GGA-PBEsol predicts that KV2Br3Cl3 (Cm) has a cell volume per atom of 27.7 A^3/atom.
HSE predicts that Li2Ba2PSb (P-6m2) has a cell volume per atom of 28.5 A^3/atom.
GGA-PBEsol predicts that YScAgCu (P4mm) has a cell volume per atom of 19.6 A^3/atom.
GGA-PBEsol predicts that CuGa2AsTe2 (F222) (remark: doubtful: it relaxed to a cell whose proportions differ from the given one's by over 8%) has a cell volume per atom of 25.5 A^3/atom.
BEEF-vdW gives Zr4MoGe3 (I4/mcm) a cell volume per atom of 18.7 A^3/atom.
HSE predicts that AcAt3 (P63/m) has a cell volume per atom of 46.3 A^3/atom.
GGA-PBEsol predicts that HgIn4P4S (R3m) has a cell volume per atom of 25.4 A^3/atom.
GGA-PBEsol predicts that FeCr2S4 (C2/m) has a cell volume per atom of 12.9 A^3/atom. As measured, FeCr2S4 (Fd-3m) has a volume of 17.83 Å³/atom (diffraction).
GGA-PBEsol gives Mg4HfZrFe2Rh8 (I4/mmm) a cell volume per atom of 14.8 A^3/atom.
MACE-MPA-0 (machine-learned potential) gives ordered GaP0.5Sb0.5 (C2/m) a cell volume per atom of 20.3 A^3/atom.
PET-OMat-S (machine-learned potential) predicts that TaMn4Cr (Amm2) has a cell volume per atom of 12.5 A^3/atom.
GGA-PBEsol predicts that Au3Sn2Sb (C2/c) has a cell volume per atom of 24.7 A^3/atom.